DFT results

Formula; Space group; Functional; Result; observed
tetragonal AuFeZr₄; P4/mcc; r2SCAN meta-GGA; "field gradient Vzz (Zr) 7.78 ×10²¹ V/m²; field gradient's asymmetry (Zr) 0.41; quadrupole coupling size (Zr) 33.1 MHz; highest NQR line (Zr) 9.63 MHz; field gradient Vzz (Fe) -3.32 ×10²¹ V/m²; field gradient's asymmetry (Fe) 0.00"; -
tetragonal MgMnS₄Zn₂; I4̄2m; r2SCAN meta-GGA; "elastic constant (C11) 87.8 GPa; elastic constant (C12) 58.6 GPa; elastic constant (C13) 58.8 GPa; elastic constant (C33) 93.4 GPa; elastic constant (C44) 34.9 GPa; elastic constant (C66) 38.5 GPa"; -
r-BN; R3m; r²SCAN+rVV10 shifted to the HSE06 gap; "refractive index at 589 nm (across c) 2.10; refractive index at 589 nm (along c) 1.70"; "BN (P63/mmc): refractive index 1.5364 (single crystal, at 589 nm, along c, imaging spectroscopic ellipsometry); BN (hexagonal, P63/mmc): refractive index 2.2 (at 500 nm, in the basal plane, 300 K)"
tetragonal IrRhY₂; P4/mmm; r2SCAN meta-GGA; states at the Fermi level 0.30 per eV per atom; -
rhombohedral Au₂La₃Rh₇; R3̄m; r2SCAN meta-GGA; states at the Fermi level 0.61 per eV per atom; -
orthorhombic Hf₃Pt₄Si₄; Immm; r2SCAN meta-GGA; "unscreened plasma energy of free electrons 1.75 eV; least unscreened plasma energy over polarisations 1.48 eV; lowest plasmon 19.82 eV; sunlight absorbed by an opaque piece 50 %; daylight through a 10 nm film 25 %; width of hyperbolic range 0.00 eV"; -
monoclinic GeS₄SmTl; P2₁/m; r²SCAN+rVV10; "electrons per atom (filled shells, Ge 4p) 2.2; electrons per atom (filled shells, S 3p) 4.6; band centre from the valence band top (filled shells, S 3p) -1.98 eV"; -
AuInTe2; P-4m2; r²SCAN+rVV10; bulk modulus 50 GPa; -
triclinic C₆H₈O₄; P1̄; HSE06 hybrid DFT; calculated band gap 4.64 eV; -
monoclinic AgCd₂Cl₆K; C2/c; r²SCAN+rVV10; volume 28.4 Å³ per atom; -
tetragonal Ca₂MgN₄Np; I4/mmm; r2SCAN meta-GGA; formation energy -1.31 eV per atom; -
cubic Cu₆InO₈; Fm3̄m; r2SCAN meta-GGA; "permittivity at 633 nm (ε1) 3.0; permittivity at 633 nm (ε2) 2.7"; -
Si2PoSe3; Cm; r²SCAN+rVV10; "hole mass (at 17° from [10−1]) 1.0 m_e; hole mass (along b) 1.4 m_e; hole mass (at 19° from [101]) 4.2 m_e"; -
CuAgIn; Ima2; r2SCAN meta-GGA; "nearest neighbours (Cu–Cu) 2.60 Å; nearest neighbours (Cu–In) 2.70 Å; nearest neighbours (Cu–Ag) 2.72 Å"; -
Sc6Ga2CO; P4/mmm; r2SCAN meta-GGA; resistivity times mean free path along worst axis 22.6 ×10⁻¹⁶ Ω m²; -
InNb4O5F; P4/mmm; r2SCAN meta-GGA; states at the Fermi level 0.18 per eV per atom; -
cubic ordered Ga₀.₈₇₅Al₀.₁₂₅As; F4̄3m; r2SCAN meta-GGA; "elastic constant (C11) 117 GPa; elastic constant (C12) 50.7 GPa; elastic constant (C44) 60.0 GPa"; -
La3AmZr4O14; R-3m; r2SCAN meta-GGA; formation energy -3.73 eV per atom; -
trigonal Cd₂O₇Rb₂Si₂; P3̄1m; r2SCAN meta-GGA; "field gradient Vzz (Rb) -8.82 ×10²¹ V/m²; field gradient's asymmetry (Rb) 0.00; quadrupole coupling size (Rb) 28.5 MHz; highest NQR line (Rb) 14.2 MHz; field gradient Vzz (Cd) 0.26 ×10²¹ V/m²; field gradient's asymmetry (Cd) 0.00"; -
rhombohedral AlCu₄LaSc₂; R3̄m; r2SCAN meta-GGA; "colour CIELAB (L*) 79; colour CIELAB (a*) 4; colour CIELAB (b*) 17; colour CIELAB (C*) 17"; -
orthorhombic Al₃Cu₂HfPdZr₂; Amm2; r2SCAN meta-GGA; "mean Bader basin volume (Hf) 15.3 Å³; mean Bader basin volume (Zr) 15.0 Å³; mean Bader basin volume (Pd) 28.5 Å³; mean Bader basin volume (Cu) 22.5 Å³; mean Bader basin volume (Al) 10.7 Å³"; -
monoclinic C₃Hf₄S₃Ti₂; C2/c; r2SCAN meta-GGA; resistivity times mean free path along worst axis 63.2 ×10⁻¹⁶ Ω m²; -
Zr2Pt3; Cmcm; r2SCAN meta-GGA; "colour CIELAB (L*) 70; colour CIELAB (a*) 0.00; colour CIELAB (b*) -1; colour CIELAB (C*) 1"; -
orthorhombic Bi₂Mg₅Pt₂; Cmce; r2SCAN meta-GGA; formation energy -0.50 eV per atom; -